Calculated properties

Q: What does HSE06+D3 give for L12 PdCu3 (Pm-3m)?
A: The cell volume per atom is 12.0 Å³ per atom.
In the lab, it shows a volume of 12.56 Å³/atom (diffraction).

Task: estimate the PBE0 result for cubic perovskite KMnF3 (Pm-3m, no. 221).
Answer: calculated minimum direct energy gap 5.96 eV

Q: What does AM05 give for phenacite (Be2SiO4)?
A: The cell volume per atom is 8.9 Å³ per atom.
Experimentally, it has a volume of 8.85 Å³/atom (diffraction).

Q: What does vdW-DF2 give for CsCl-type CsBr (Pm-3m, no. 221)?
A: The C33 is 29.5 GPa, the C44 is 7.3 GPa and the C66 is 7.3 GPa.
In the lab, it shows a C44 of 9.99 GPa (single crystal, 4.2 K).